formula  space group  case  theory  remark  mean atomic volume [Å3/atom]  expt.
Rb₂Te₅  C2/m, #12  -  PBEsol  -  37.9  -
RbYS2  R-3m  at 0.5 GPa  LDA  -  25.4  RbYS2 (R-3m) at ambient pressure: volume = 26.95 Å³/atom (302 K, diffraction)
LaCrO3  R-3c  -  PET-OMat-S (machine-learned potential)  not the ground state  12.2  volume = 11.79 Å³/atom (diffraction)
ScAl3N4  Amm2  -1% biaxial strain in the (010) plane  PBEsol  -  11.3  -
SnGeBi₂Se₅  R3m, #160  -  LDA  -  26.2  -
Al₄AgNi₂Co  P4/mmm, #123  -  r2SCAN  -  12.7  -
Bi₂Sr₂O₂Se₃  C2/m, #12  -  PBEsol  -  24.0  Bi2Sr2O2Se3 (P21/c): volume = 24.33 Å³/atom (295 K, diffraction)
SrCa3Se8  P2  -  HSE06  -  26.9  -
Ag₂Nb  P6/mmm, #191  pressure: 12 GPa  PBEsol  -  15.6  -
TiHf₅S₆  P6̄2m, #189  biaxial ε∥ = +1%, (0001) plane  HSE06  -  16.9  -
AlIrTaLi  F4̄3m, #216  biaxial ε∥ = +1.5%, (001) plane  r²SCAN+D3(BJ)  -  14.4  -
VTl₃S₄  I4̄3m, #217  -  PBEsol  -  25.7  volume = 26.41 Å³/atom (diffraction)
alpha-quartz SiO₂  -  pressure: 4.5 GPa  r2SCAN  -  11.5  SiO2 (P3221) at ambient pressure: volume = 12.55 Å³/atom (diffraction)
ZrLaMg₆  P4/mmm, #123  -  PBEsol  -  23.5  -
ZrSi₂CGe₂  Imm2, #44  biaxial ε∥ = -3%, (100) plane  PBEsol  -  18.0  -
Pt₃Mo  Pmmn, #59  biaxial ε∥ = +1.6%, (100) plane  HISS  -  15.1  -